First-principles data

Crystal & Space group & System & Theory & Remark & Result & experimental value \\
\hline
MgO2 & Pa-3 & - & HSE06 & - & energy of formation -1.8 eV per atom & formation enthalpy -622 kJ/mol (298 K) \\
NbIrCu4 & F-43m, no. 216 & - & BLYP & - & energy of formation -0.1 eV per atom & - \\
Cs4CdZnGe2 & C2/m, no. 12 & on the lattice of Cs4CdZnPb2 & r2SCAN & - & mean distance to the nearest neighbour 3.243 Å; mean distance from the Ge site to its 2 nearest neighbours 2.534 Å & - \\
C5H5FBrN & P21/m & at 6 GPa & HSE06+D3 & - & calculated smallest direct gap 3.262 eV; hole mass (harmonic mean over directions) 1.546 m_e & - \\
Ni4CuSe8 & F-43m, no. 216 & - & optB88-vdW & - & density of states within about 0.4 eV of the Fermi level 0.585 states/eV per atom & - \\
alpha-cristobalite GeO2 & P41212 & -2% uniaxial strain along [100] & HSE06 & - & volume 15 Å³ per atom & unstrained GeO2 (P42/mnm): volume 9.22 Å³/atom (diffraction) \\
stannite Cu2CdSnS4 & I-42m, no. 121 & +0.5% uniaxial strain along [110] & SCAN0 & - & calculated band gap 2.0 eV & unstrained Cu2CdSnS4 (stannite, I-42m): band gap 1.29 eV (direct) \\
Ce2N2Cl5 & Cmmm, no. 65 & - & HSE06 & - & density of states within about 0.2 eV of the Fermi level 0.683 states/eV per atom & - \\
wurtzite CdO & - & -1% uniaxial strain along [11-20] & LDA & - & volume 15 Å³ per atom & unstrained CdO (Fm-3m): volume 12.95 Å³/atom (diffraction) \\
KScO2 & P63/mmc, no. 194 & at 10 GPa & HSE06 & - & bulk modulus 149 GPa & - \\
BaBe2ZnB2O6F2 & P-3, no. 147 & at 4 GPa & HSE06 & - & lattice constant a 4.572 Å; lattice constant c 7.540 Å; density 4.579 g/cm³; mean distance to the nearest neighbour 1.585 Å; shortest distance from Ba to its first shell of neighbours 2.677 Å; longest distance from Ba to its first shell of neighbours 2.964 Å & BaBe2ZnB2O6F2 (P-3) at ambient pressure: a = 4.6, c = 7.704 Å (293 K, X-ray diffraction) \\
21H-SiC & - & +2% biaxial strain in the (0001) plane & HSE06 & - & calculated smallest direct gap 3.662 eV; hole mass (harmonic mean over directions) 0.542 m_e; energy relative to the unstrained cell 15.47 meV/atom; mean in-plane stress, positive in tension 11.60 GPa & unstrained SiC (3C, F-43m): smallest direct gap 6.0 eV (298 K); unstrained SiC (4H, P63mc): hole mass 1 m_e (density-of-states) \\
Nb2Ru3Sn2 & R3m, no. 160 & - & LDA & doubtful: the gap is so narrow that the bands may be crossed or inverted & calculated smallest direct gap 0.582 eV & - \\
UPtSn & P-62m & - & PBEsol & - & net moment 0.9 μB per atom & - \\
Mg2AsP7 & P1, no. 1 & -3% uniaxial strain along [001] & B3LYP & - & calculated smallest direct gap 1.694 eV & - \\
UFe2Si2 & I4/mmm, no. 139 & +1.5% biaxial strain in the (001) plane & LDA (VWN) & - & density of states within about 0.2 eV of the Fermi level 0.891 states/eV per atom; largest spin moment on one atom 0.001 μB & - \\
Hf3Nb3Pt2 & Pmm2, no. 25 & on the lattice of Ta3Nb3Pt2 & r2SCAN & - & mean distance to the nearest neighbour 2.644 Å; mean distance from the Hf site to its 14 nearest neighbours 3.003 Å & - \\
Rh4Cu2In2BC & I4/mmm & - & WC & - & density of states within about 0.2 eV of the Fermi level 0.346 states/eV per atom & - \\
In2B2Al3As7 & R3m & -3% biaxial strain in the (0001) plane, other dimensions held & PET-OMat-S (machine-learned potential) & - & energy relative to the unstrained cell 19.50 meV/atom; mean in-plane stress, positive in tension -4.948 GPa & - \\
SnSi4Ge4C & Cm & +2.25% biaxial strain in the (100) plane, other dimensions held & r2SCAN & - & energy relative to the unstrained cell 12.59 meV/atom; mean in-plane stress, positive in tension 4.287 GPa & - \\
Hf2Rh6C & Fm-3m, no. 225 & - & PET-OMat-S (machine-learned potential) & - & lowest optical phonon at the zone centre (negative if imaginary) 91.21 cm⁻¹ & - \\
CuAl2S3I & Cm & +4.5% uniaxial strain along [100] & TASK & - & calculated smallest direct gap 2.729 eV & - \\
NbFeBC & P4/nmm & - & HSE06 & - & net moment 0.5 μB per atom & - \\
Rb2TiWN4 & I-4, no. 82 & - & HISS+SOC & - & calculated band gap 3.2 eV & - \\
Hf2ZrTiN4 & Pmmm, no. 47 & - & PBEsol & - & density of states within about 0.2 eV of the Fermi level 0.355 states/eV per atom; shear modulus (Hill average) 172.0 GPa; Young's modulus (Hill average) 428.1 GPa; Poisson's ratio (Hill average) 0.245; longitudinal speed of sound in a polycrystal 6.999 km/s; transverse speed of sound in a polycrystal 4.069 km/s & - \\
CuS & P63/mmc & - & PET-MAD-S 1.6 (machine-learned potential) & - & energy of formation -0.2 eV per atom & CuS (covellite, P63/mmc): formation enthalpy -53.1 kJ/mol (298.15 K) \\
TaNbCo4Mo2 & P-4m2, no. 115 & +1% biaxial strain in the (001) plane & r2SCAN & - & volume 13 Å³ per atom & - \\
Ne & P63/mmc, no. 194 & at 1.5 GPa & rVV10 & - & volume 15 Å³ per atom & - \\
C8H6N2O2S4 & P-1, no. 2 & - & revPBE0 & - & calculated smallest direct gap 2.610 eV & - \\
Ti4TaAl5 & P4/mmm, no. 123 & - & SCAN & - & energy of formation -0.4 eV per atom & - \\
C38H22 & P21/c & at 2 GPa & PET-MAD-S 1.6+D3(BJ) (machine-learned potential) & - & lowest optical phonon at the zone centre (negative if imaginary) 39.67 cm⁻¹ & - \\
Al5GaN5As & P1, no. 1 & -2.4% biaxial strain in the (001) plane & PBEsol & - & mean electron mass 0.25 electron masses & - \\